Computed values

HfV2S4Se2 (P-3m1); LDA; magnetization M 0.14 μ_B/atom
CaOsRuO6 (P312); B3LYP (remark: doubtful); magnetization M 0.00 μ_B/atom
CaCrBr5Cl (P1); r2SCAN+rVV10; magnetization M 0.25 μ_B/atom
Ba2CrO4 (I4/mmm); MN15-L; magnetization M 0.29 μ_B/atom
FePdP (P4/nmm); r2SCAN+SOC; magnetization M 0.31 μ_B/atom
1T-VSe2 (P-3m1); BEEF-vdW; magnetization M 0.29 μ_B/atom
NbMnRu2 (P4/mmm); HSE06; magnetization M 1.01 μ_B/atom
RuCuBi2O6 (R3), under 2 GPa; PBEsol+SOC (remark: not the ground state; doubtful: the run may have ended in a false, metastable or unconverged electronic or spin state); magnetization M 0.00 μ_B/atom
V3S2Se4 (P-3m1); rVV10; magnetization M 0.27 μ_B/atom
MnAl2 (P4/mmm); WC; magnetization M 0.42 μ_B/atom
Mn3HgTe4 (Pm); HSE06 (remark: not the ground state); magnetization M 1.87 μ_B/atom
Mn3SnAs (P-4m2); LDA+SOC; magnetization M 0.00 μ_B/atom
Ti3ZnAl3Si2 (P-62m), with the lattice vectors of Sc3ZnAl3Si2; HSE06; magnetization M 0.33 μ_B/atom
L12 CrNi3; rVV10; magnetization M 0.54 μ_B/atom
CsNaCrCl6 (P312); PBEsol; magnetization M 0.22 μ_B/atom
SrCu3O4 (Cmmm), uniaxial strain ε = -0.5% along [010]; TM; magnetization M 0.00 μ_B/atom
PtNO2F6 (Cmmm), under 3 GPa; PBEsol+SOC; magnetization M 0.05 μ_B/atom
NiPt (P4/mmm), with the lattice vectors of RuPt; HSEsol; magnetization M 0.73 μ_B/atom; vs experiment: unstrained Ni0.5Pt0.5 (alloy, Fm-3m): saturation moment per atom = 0.22 μB (average moment per atom)
V2CoC (R3m); r2SCAN-L; magnetization M 0.16 μ_B/atom
FrOsF6 (R-3m), +2% biaxial strain in the (10-10) plane; LDA; magnetization M 0.38 μ_B/atom
B19 TiAu (Pmma), -3% biaxial (100) strain at constant perpendicular cell length; TPSS; magnetization M 0.43 μ_B/atom
LiCo2GaO4 (I-42m); TASK (remark: not the ground state); magnetization M 0.75 μ_B/atom
Ni4N (tetranickel nitride) (Pm-3m), (001) plane strained biaxially by +1.2%; r2SCAN (remark: doubtful: the cells may be in different spin or electronic states, so their differences needn't come from the stated change); magnetization M 0.39 μ_B/atom
cubic Heusler Mn3Ga; r2SCAN (remark: not the ground state; doubtful); magnetization M 1.62 μ_B/atom; vs experiment: Mn3Ga (cubic D0_3, Fm-3m): saturation moment per atom = 0.133 μB (film, 300 K, on V-buffered MgO, possible atomic disorder)